Simulation summary

[DFT-HSE06] CsPbBiF6 in P-1: calculated least direct gap = 5.82 eV
[r2SCAN+U] Yb6Ni3Al7O24 in I-43d: calculated least direct gap = 1.04 eV
[DFT-HSE06] Sr4SiI4 in C2/m: calculated least direct gap = 1.03 eV
[DFT-r2SCAN] Li2Ag2SiSe4 in Ccce: calculated least direct gap = 2.75 eV
[DFT-r2SCAN] PdSnF6 in I4/m: calculated least direct gap = 2.17 eV
[DFT-PBE] TlPbGaF6 in P3: calculated least direct gap = 3.68 eV
[DFT-HSE06] NaSbTe2 in Cc: calculated least direct gap = 1.05 eV [measured: NaSbTe2 (alloy, Fm-3m): band gap = 0.47 eV]
[DFT-HSE06] CsTbS2 in R-3m (remark: 4f levels left out): calculated least direct gap = 3.51 eV